PBEsol run on zincblende ZnSe, -0.8% (001) biaxial strain finished: volume = 22 Å³/atom; vs measured: unstrained ZnSe (F-43m): volume = 22.76 Å³/atom (diffraction)
PBE0 run on Sr2CaNSb [P4/mmm] (remark: doubtful: it includes the strain energy of another functional's geometry) finished: energy of mixing from Ca3NSb and Sr3NSb in the Pm-3m structure = 14.62 meV/atom
PBEsol run on CsSnP [P4/nmm, no. 129] finished: energy of formation = 0.0 eV/atom
PBE+rVV10L run on AlBNAs [R3m, no. 160] finished: elastic constant C33 = 341.6 GPa, elastic constant C44 = 70.69 GPa, Poisson's ratio (Hill average) = 0.218, longitudinal speed of sound in a polycrystal = 8.240 km/s, transverse speed of sound in a polycrystal = 4.948 km/s, elastic Debye temperature = 700.8 K
PET-OMAD-S (machine-learned potential) run on AlBAs2 [P-4m2, no. 115], -1% (001) biaxial strain finished: energy relative to the unstrained cell = 1.743 meV/atom, mean in-plane stress, positive in tension = -1.555 GPa
PBEsol run on TiCu [Pnma, no. 62] finished: volume = 14 Å³/atom; vs measured: TiCu (P4/mmm): volume = 14.08 Å³/atom (diffraction)
HSE06@PBE run on AlBNP [P3m1, no. 156], ε = +1% along [11-20], all other strain components zero finished: theoretical band gap = 2.1 eV
LDA run on antifluorite Li2Te finished: mean electron mass = 0.36 m_e